## rhombohedral SrCo(SeO4)2 (R-3)
r²SCAN+U results
conduction-band effective mass parallel to the ab plane: 0.48 m_0
effective electron mass in the c direction: 0.60 m_0

## orthorhombic RbCuZnSe2 (Cmme)
r²SCAN+rVV10 shifted to the HSE06 gap results
photon energy at which the direct absorption coefficient reaches 1 μm⁻¹: 3.34 eV
calculated E_onset − Eg: 0.40 eV
photon energy at which the direct absorption coefficient reaches 10 μm⁻¹: 3.75 eV
589 nm absorption coefficient due to k-conserving transitions: 0.00 per μm
theoretical maximum power conversion efficiency of a 0.5 μm thick solar cell from direct absorption: 2.1 %

## rhombohedral SrCa2PdPt6B2 (R-3m)
r2SCAN results
perceptual lightness L*: 80
CIELAB a* (+ red, − green): 3
color parameter b*: 6
chroma C*: 6

## cubic Sr3SnN (Pm-3m)
r²SCAN+rVV10 results
wavelength at the reflectance minimum: 710 nm
reflectance at the local minimum of the reflection spectrum: 7 %

## orthorhombic Ag2SnGeS4 (Pmn2_1)
r2SCAN results
bulk modulus divided by modulus of rigidity: 3.09
longitudinal elastic wave velocity (vl): 3.63 km s⁻¹
transverse acoustic velocity: 1.73 km s⁻¹
average speed of sound: 1.94 km s⁻¹
characteristic Debye temperature Θ: 202 K
κ_min: 0.48 W/mK

## cubic perovskite NaTaO3
r²SCAN + SOC results
SOC-induced spin-splitting parameter α (conduction band): 0.00 eV Å

## orthorhombic FeF2 (Pbca)
r²SCAN+U results
mean net atomic charge of Fe from Bader analysis: 1.61 e
mean net atomic charge of F from Bader analysis: -0.81 e

## monoclinic Am4Cm6O19 (Cm)
r2SCAN results
ΔHf (incl. SOC): -3.217 eV/atom
DOS at the Fermi level (SOC included): 0.41 per eV per atom

## monoclinic Ca4SiN4 (P2_1/c)
r2SCAN results
conduction-band effective mass at 6° from the c axis: 0.45 m_0
electron effective mass me* along the b direction: 0.62 m_0
electron effective mass m* along a direction tilted 6° from the reciprocal axis a*: 0.73 m_0

## orthorhombic Gd2GaSbO7 (Imma)
r2SCAN results
magnitude of e²qQ/h at the Sb site: 175 MHz
max. NQR freq. (Sb): 51.6 MHz

## KClO2 (Cmcm)
r2SCAN results
cell volume per atom: 17.9 A^3/atom
measured: volume = 18.07 Å³/atom (293 K, diffraction)

## monoclinic Cu2ZrSe2S (C2/m)
r2SCAN results
K0: 50 GPa

## Ti3Cu2Ga4 (C2/m)
r2SCAN results
Fermi-level density of states: 0.46 per eV per atom

## tetragonal Ru2NbSn (I4/mmm)
r2SCAN results
Ru 4d projected DOS at the Fermi level (states/eV per Ru atom): 0.46
Nb 4d projected DOS at the Fermi level (states/eV per Nb atom): 0.78
Sn 5s projected DOS at the Fermi level (states/eV per Sn atom): 0.022
Sn 5p projected DOS at the Fermi level (states/eV per Sn atom): 0.15

## tetragonal Pd8In2S (P4/mmm)
HSE06 results
calculated band gap with SOC: 0.00 eV

## tetragonal SrMnFeC2 (I-4m2)
r2SCAN results
magnitude of e²qQ/h at the Mn site: 69.0 MHz
max. NQR freq. (Mn): 20.7 MHz
electric field gradient (EFG) Vzz at iron nuclei: 4.91 ×10²¹ V/m²
η of the EFG at Fe: 0.00
electric field gradient (EFG) Vzz at carbon nuclei: 2.00 ×10²¹ V/m²
η of the EFG at C: 0.43

## tetragonal MgZr4Co5 (P4/mmm)
r2SCAN results
σ_abs/V for a small spherical nanoparticle in water at λ = 400–700 nm: 12 μm²/μm³
σ_abs/V for a small spherical nanoparticle in water at λ = 700–1350 nm: 6.1 μm²/μm³

## monoclinic Pd5Cu2Au5 (C2/m)
r2SCAN results
Bader volume averaged over Pd sites: 15.2 Å^3
Bader volume averaged over Cu sites: 11.2 Å^3
Bader volume averaged over Au sites: 17.4 Å^3

## tetragonal CaLaMgAg (P4mm)
r2SCAN results
remark: metallic, and in good metals electrons carry most of the heat
Wiedemann–Franz estimate of the electron thermal conductivity in PBEsol at 300 K: 15 W/mK
bulk modulus divided by modulus of rigidity: 1.99
longitudinal elastic wave velocity (vl): 3.67 km s⁻¹
transverse acoustic velocity: 2.01 km s⁻¹
average speed of sound: 2.24 km s⁻¹
characteristic Debye temperature Θ: 218 K
κ_min: 0.46 W/mK

## K6Na3GaP4 (P63/mmc)
r²SCAN+rVV10 shifted to the HSE06 gap results
calculated E_onset − Eg: 0.17 eV
photon energy at which the direct absorption coefficient reaches 10 μm⁻¹: 2.57 eV
589 nm absorption coefficient due to k-conserving transitions: 3.6 per μm
theoretical maximum power conversion efficiency of a 0.5 μm thick solar cell from direct absorption: 22.7 %

## trigonal SrAl2SnSi (P3m1)
r2SCAN results
unscreened Drude ħω_p: 2.08 eV
lowest unscreened intraband plasma energy over electric-field directions: 1.12 eV
lowest bulk plasmon energy: 13.27 eV
solar absorptivity of the opaque material: 58 %
VLT (10 nm film): 25 %
width of the photon-energy range with hyperbolic dispersion: 0.07 eV

## triclinic RbMnSn2I8 (P-1), Sn-119 Mossbauer data
r²SCAN+rVV10 results
mean IS (vs. CaSnO3 or SnO2): 3.71 mm/s

## tetragonal Mn2Fe5AlB2 (P4/mbm)
r2SCAN results
B 2p orbital occupancy per atom: 2.8
centre of gravity of the occupied B 2p states with respect to the Fermi energy: -4.55 eV

## monoclinic InGa2AlO6 (C2/c)
r²SCAN shifted to the HSE06 gap results
photon energy at which the direct absorption coefficient reaches 1 μm⁻¹: 3.99 eV
calculated E_onset − Eg: 0.15 eV
photon energy at which the direct absorption coefficient reaches 10 μm⁻¹: 5.35 eV
589 nm absorption coefficient due to k-conserving transitions: 0.00 per μm
theoretical maximum power conversion efficiency of a 0.5 μm thick solar cell from direct absorption: 0.1 %

## rhombohedral AlCr3VTe8 (R3m)
r²SCAN+rVV10 results
mean net atomic charge of Al from Bader analysis: 1.95 e
mean net atomic charge of Cr from Bader analysis: 0.99 e
mean net atomic charge of V from Bader analysis: 1.15 e
mean net atomic charge of Te from Bader analysis: -0.76 e

## monoclinic SiP (C2/m)
r²SCAN+rVV10 results
hole DOS mass mdh: 2.3 m_0
effective DOS Nv (T = 300 K): 8.5e+19 cm⁻³
E(VB) − E(VB−1): 0.45 eV

## tetragonal CaSnSe2 (P4/mmm)
r²SCAN+rVV10 results
bulk modulus divided by modulus of rigidity: 1.77
longitudinal elastic wave velocity (vl): 4.40 km s⁻¹
transverse acoustic velocity: 2.50 km s⁻¹
average speed of sound: 2.78 km s⁻¹
characteristic Debye temperature Θ: 278 K
κ_min: 0.59 W/mK

## orthorhombic BaSrCuGe2Si (Fmmm)
r2SCAN results
electric field gradient (EFG) Vzz at germanium nuclei: 7.48 ×10²¹ V/m²
η of the EFG at Ge: 0.12
magnitude of e²qQ/h at the Ge site: 35.5 MHz
max. NQR freq. (Ge): 5.90 MHz
electric field gradient (EFG) Vzz at silicon nuclei: 2.47 ×10²¹ V/m²
η of the EFG at Si: 0.56

## tetragonal CePtGa3 (I4mm)
r2SCAN results
net magnetization: 0.00 μB/atom

## monoclinic C7H5Br2NS (P2_1/c)
r²SCAN+rVV10 results
E(VB) − E(VB−1): 0.00 eV

## cubic VCr2Ru (F-43m)
r2SCAN results
remark: metallic, and in good metals electrons carry most of the heat
bulk modulus divided by modulus of rigidity: 1.63
longitudinal elastic wave velocity (vl): 6.10 km s⁻¹
transverse acoustic velocity: 3.54 km s⁻¹
average speed of sound: 3.93 km s⁻¹
characteristic Debye temperature Θ: 494 K
κ_min: 1.3 W/mK

## tetragonal Ni2Si (P4/nmm)
r2SCAN results
perceptual lightness L*: 79
CIELAB a* (+ red, − green): 1
color parameter b*: 0.00
chroma C*: 1